NaPbLaRh6B7N7Te12 in P3 was studied in r2SCAN+rVV10, where its mass per unit volume equals 6.32 g/cc, its atomisation energy per atom equals 5.19 eV atom⁻¹ and its density of states at the Fermi level equals 0.113 per eV per atom. ZnV2O4(OH)2 in Pnma was studied in DFT (r2SCAN), where its mean atomic volume equals 9.4 Å³ per atom. Within DFT (r2SCAN), BaAuGe in P63/mmc is found to have a mean atomic volume of 28.2 Å³ per atom. Within r2SCAN, with faces that a learned potential relaxed and DFT didn't, PdPt5 in P-3m1 is found to have a formation energy of a 5 nm nanoparticle from MLIP-relaxed slabs (no DFT relaxation) of 0.270 eV atom⁻¹. Within r2SCAN+rVV10, K2Ca7 in P-3m1 is found to have a maximum magnetic moment on an individual atom of 0.08 μB, a μ_0M_s of 0.00 T, a magnitude of the spin polarization at the Fermi level of 0.00 % and an E(lowest non-FM order) − E(FM) of -13.4 meV per magnetic atom. Within DFT (r2SCAN), Cu6As in P6_3/m is found to have a mass per unit volume of 8.88 g/cc, a ΔE vs. competing phases of 46 meV per atom, an atomisation energy per atom of 3.70 eV atom⁻¹ and a density of states at the Fermi level of 0.30 per eV per atom. Experiment gives Cu6As (algodonite, P63/mmc) a density of 8.38 g/cm³ (specific gravity). BaS2 in C2/c was studied in DFT (r2SCAN), where its theoretical band gap equals 1.95 eV. As measured, BaS2 (C2/c) has a band gap of 2.7 eV (film, 295 K, optical transmission). Within GW (G₀W₀@r2SCAN), SrCa12Bi4Se2Br10 in I4/mmm (start: r²SCAN) is found to have a theoretical band gap of 2.99 eV. Within DFT (r2SCAN), anti-Ruddlesden–Popper Ca4As2O (face: (0 0 1)) is found to have a weighted surface energy of the Wulff shape of 0.76 J m-2, a percentage area of the main crystallographic form in the equilibrium habit of 39 %, a flatness of the Wulff construction of 1.14, an elongation of the equilibrium crystal shape of 1, a sphericity Ψ of the equilibrium particle shape of 0.89 and a 5 nm particle formation energy of -1.810 eV atom⁻¹. Within r2SCAN+rVV10, NaTaSe2 in P6_3/mmc is found to have a net spin moment of 0.00 μB per atom. Within DFT (r2SCAN), NaLiSc2Hf4S12 in Cm is found to have a shear elastic modulus of 14 GPa and a Young modulus of 37 GPa. WRh3 in P6_3/mmc was studied in DFT (r2SCAN), where its shear elastic modulus equals 148 GPa and its Young modulus equals 383 GPa. CaHf6C5Bi2 in R-3m was studied in DFT (r2SCAN), where its E_form equals -0.84 eV atom⁻¹. Within DFT (r2SCAN), SrNb6O16 in Amm2 is found to have a mean atomic volume of 12.9 Å³ per atom. OsSbP in Pmn21 was studied in DFT (r2SCAN), where its net spin moment equals 0.00 μB per atom. chalcopyrite MgSnP2(001) was studied in r2SCAN+rVV10, where its surface energy equals 0.98 J m-2. Within r2SCAN+rVV10, LiSc2Te4 in C2/m is found to have an E_form of -1.25 eV atom⁻¹. Within DFT (r2SCAN), the (001) surface of BiP9 in P21 (remark: perhaps lowered by a distortion) is found to have a surface energy of 0.05 J m-2. CoAlO3 in R32 was studied in DFT (r2SCAN), where its E_form equals -2.29 eV atom⁻¹. Within hybrid DFT (HSE06), MgAl3As3Te in Pmc2_1 is found to have a theoretical band gap of 2.30 eV. W5Si3 in P4/nmm was studied in DFT (r2SCAN), where its mass per unit volume equals 14.37 g/cc, its ΔE vs. competing phases equals 2 meV per atom, its atomisation energy per atom equals 6.91 eV atom⁻¹ and its density of states at the Fermi level equals 0.25 per eV per atom. Measurements on W5Si3 (tetragonal, I4/mcm) find a density of 14.86 g/cm³. Na3LaO3 in R-3 was studied in r2SCAN+rVV10, where its E_form equals -2.21 eV atom⁻¹. Within the study of doping limits (r2SCAN, against HSE06's band edges), BiPaO4 in I41/amd is found to have a p-type doping limit relative to the valence band maximum of 1.21 eV and an upper limit of the Fermi level under n-type doping, measured down from the CBM of 1.16 eV. Nd4Te3 in I-43d was studied in r2SCAN+rVV10, where its mass per unit volume equals 7.71 g/cc, its ΔE vs. competing phases equals 12 meV per atom and its density of states at the Fermi level equals 0.24 per eV per atom. Within hybrid DFT (HSE06), Ag5CrF8 in P2_1/c is found to have a theoretical band gap of 2.38 eV. Within HSE06 with spin-orbit coupling where it matters, averaged at 300 K, over all directions, Cd2Zn2TeSe3 in C2 is found to have a HSE06 mean hole effective mass m_h* of 0.59 m_e. Li4Sr3Ge2N6 in Cm was studied in hybrid DFT (HSE06), where its theoretical band gap equals 3.35 eV. Within DFT (r2SCAN), the (131) surface of BaAl3 in Cmcm is found to have an E_vac − E_F of 3.45 eV. Mo7Si15BAsO48 in P1 was studied in r2SCAN+U (remark: the magnetic order is undecided), where its net spin moment equals 0.03 μB per atom. PbHg2S2O6F8 in P-3 was studied in HSE06+D3, where its mean atomic volume equals 15.4 Å³ per atom. spinel MnFe2O4 in Fd-3m (start: r²SCAN) was studied in G₀W₀@r2SCAN, where its r2SCAN+G0W0 band gap equals 1.29 eV, its minimum spin-conserving direct band gap (r2SCAN+G0W0) equals 1.29 eV, its spin splitting of the conduction band edge (r2SCAN+G0W0) equals 2.08 eV and its energy separation between the spin-up and spin-down valence band maxima in single-shot GW starting from r2SCAN equals 0.58 eV. In experiments on MnFe2O4 (Fd-3m), the optical gap is 1.5 eV (nanostructure, 6 nm, diffuse reflectance). Within DFT (r2SCAN), the (102) surface of Li3Zn2Be2Al3S10 in P21 is found to have a surface energy of 0.39 J m-2.